Calculated properties

Formula & Symmetry & System & experiment & Functional & Remark & Result \\
\hline
Al$_2$GaInO$_6$ & R3, no. 146 & - & - & PBE & doubtful: it includes the strain energy of another functional's geometry & formation energy from the elements -2.26 eV atom⁻¹ \\
palladosilicide (dipalladium silicide) & - & under uniaxial strain of -1.2% in the [1$\bar{1}$00] direction & - & r2SCAN & - & N(E) within ~0.2 eV of E$_{F}$ 0.205 states/eV per atom; strain energy 0.570 meV atom⁻¹; uniaxial stress (+ tensile, − compressive) -1.156 GPa \\
β-mercury(II) sulfide & - & - & C11 81.3 GPa (β, 300 K), C12 62.2 GPa (cubic), C44 26.4 GPa (β, 300 K) & r2SCAN & - & modulus of rigidity (Hill average) 14.54 GPa; VRH-averaged elastic modulus E 40.31 GPa; stiffness matrix element C11 69.13 GPa; stiffness matrix element C12 54.25 GPa; stiffness matrix element C44 22.71 GPa; Poisson's ratio (Voigt–Reuss–Hill average) 0.387 \\
rhombohedral GeSi$_{3}$ & R3m, no. 160 & - & - & GFN1-xTB (tight binding) & doubtful: the gap is so narrow that the bands may be inverted & directional harmonic mean hole mass ⟨1/m$_{h}$*⟩⁻¹ 0.285 m_e \\
monoclinic Ta$_{3}$W$_{2}$Ru$_{5}$ & P2/m, no. 10 & - & - & PBE & - & N(E) within ~0.2 eV of E$_{F}$ 0.625 states/eV per atom \\
orthorhombic SnGeO$_{2}$ & Cmc2$_{1}$, no. 36 & - & - & HSE06 & - & calculated band-gap energy 2.28 eV \\
rhombohedral MnFe$_{3}$ & R$\bar{3}$m, no. 166 & - & - & PET-OMat-S (machine-learned potential) & - & modulus of rigidity (Hill average) 81.71 GPa; VRH-averaged elastic modulus E 211.3 GPa; stiffness matrix element C11 300.9 GPa; stiffness matrix element C12 114.6 GPa; stiffness matrix element C13 98.25 GPa; stiffness matrix element C33 306.9 GPa \\
monoclinic HfZrS$_{4}$ & P2$_{1}$/c, no. 14 & - & - & r2SCAN & doubtful: it includes the strain energy of another functional's geometry & formation energy from the elements -1.71 eV atom⁻¹ \\
monoclinic Ga$_{2}$AlN$_{3}$ & Cm, no. 8 & under uniaxial strain of +1.5% in the [100] direction & - & PBEsol & - & atomic volume 11.1 Å3/atom \\
monoclinic LiMn$_{2}$O$_{3}$ & C2/c, no. 15 & +3% biaxial strain in (100), no Poisson relaxation & - & PBEsol & not the ground state & highest spin magnetic moment among all atomic sites 3.671 μ_B; mean in-plane normal stress in the tension-positive convention 7.777 GPa \\
tetragonal ScAlN$_{2}$ & P4/mmm, no. 123 & (110)-plane biaxial strain: -1% & - & r2SCAN & - & calculated smallest direct gap 1.142 eV \\
monoclinic BaNCSCl & P2$_{1}$/m, no. 11 & - & - & HSE06@PBE & - & calculated band-gap energy 5.33 eV \\
rhombohedral Mg$_{2}$CdZn$_{5}$O$_{8}$ & R3m, no. 160 & (0001)-plane biaxial strain: -0.75% & - & SevenNet-0 (machine-learned potential) & - & strain energy 0.935 meV atom⁻¹; mean in-plane normal stress in the tension-positive convention -1.559 GPa \\
monoclinic Sn$_{3}$GeSi$_{2}$N$_{8}$ & Pm, no. 6 & (001)-plane biaxial strain: -2.4% & - & PBEsol & - & strain energy 9.657 meV atom⁻¹; mean in-plane normal stress in the tension-positive convention -4.860 GPa \\
trigonal InGa$_{3}$N$_{4}$ & P3m1, no. 156 & - & In0.25Ga0.75N (alloy, wurtzite, P63mc): band gap 2.71 eV (film, spectroscopic ellipsometry) & PBE & - & calculated smallest direct gap 0.404 eV \\
trigonal SnTaMoSe$_{6}$ & P3m1, no. 156 & - & - & rev-vdW-DF2 & - & formation energy from the elements -0.45 eV atom⁻¹ \\
trigonal Ca$_{4}$Nb$_{2}$O$_{9}$ & P$\bar{3}$m1, no. 164 & - & - & SCAN & - & effective mass of electrons 0.86 m_e \\
rhombohedral Ba$_{3}$Mn$_{2}$O$_{8}$ (barium hypomanganate) & R$\bar{3}$m, no. 166 & under uniaxial strain of +0.5% in the [0001] direction & - & PBEsol & - & magnetic moment 0.31 μB/atom \\
monoclinic InGe$_{2}$TaTe$_{8}$ & Cm, no. 8 & - & - & r2SCAN & - & calculated band-gap energy 0.00 eV \\
orthorhombic Pt$_{3}$Pd & Cmmm, no. 65 & - & - & PBEsol & - & N(E) within ~0.2 eV of E$_{F}$ 1.828 states/eV per atom \\
trigonal Hf$_{2}$SnSe$_{6}$ & P$\bar{3}$m1, no. 164 & - & - & HSE06 & - & calculated smallest direct gap 1.671 eV \\
Pr2CuS4 & I4/mmm & - & - & SevenNet-0 (machine-learned potential) & - & modulus of rigidity (Hill average) 25.18 GPa; VRH-averaged elastic modulus E 69.24 GPa; stiffness matrix element C11 168.0 GPa; stiffness matrix element C12 52.66 GPa; stiffness matrix element C13 59.35 GPa; stiffness matrix element C33 153.0 GPa \\
rutile-type calcium dibromide & - & - & - & HSE06@PBE & - & calculated band-gap energy 5.82 eV \\
hexagonal PbSrPt$_{2}$O$_{6}$ & P$\bar{6}$m2, no. 187 & - & - & MACE-MPA-0 (machine-learned potential) & - & atomic volume 14.8 Å3/atom \\